DFT results

- AlAsGaSb (space group P3m1, No. 156): PET-OMat-S (machine-learned potential) cell volume per atom 26.7 Å^3/atom
- 3R-MoS2 (space group R3m, No. 160): r²SCAN+rVV10 cell volume per atom 18.0 Å^3/atom [experimental value: volume 17.73 Å³/atom (diffraction)]
- MoSSe3W (space group Pmn21, No. 31), +1% biaxial strain in the (010) plane: PBE+D3(BJ) cell volume per atom 19.5 Å^3/atom
- Na2NbO6Ta (space group P4mm, No. 99): MACE-MPA-0 (machine-learned potential) cell volume per atom 12.9 Å^3/atom
- ZrTi3O8 (space group P2), -1.6% uniaxial strain along [001]: GFN1-xTB (tight binding) cell volume per atom 9.7 Å^3/atom
- Hf2Ta3NbN6 (space group P-6m2): DFT (r2SCAN) cell volume per atom 10.9 Å^3/atom
- MnO4Pb2 (space group Fmmm, No. 69): CHGNet 0.3.0 (machine-learned potential) cell volume per atom 14.1 Å^3/atom [experimental value: MnO4Pb2 (P-421c): volume 14.98 Å³/atom (diffraction)]
- Ge3V5 (space group I4/mcm, No. 140): PET-OMat-S (machine-learned potential) cell volume per atom 13.9 Å^3/atom [experimental value: Ge3V5 (P63/mcm): volume 14.23 Å³/atom (diffraction)]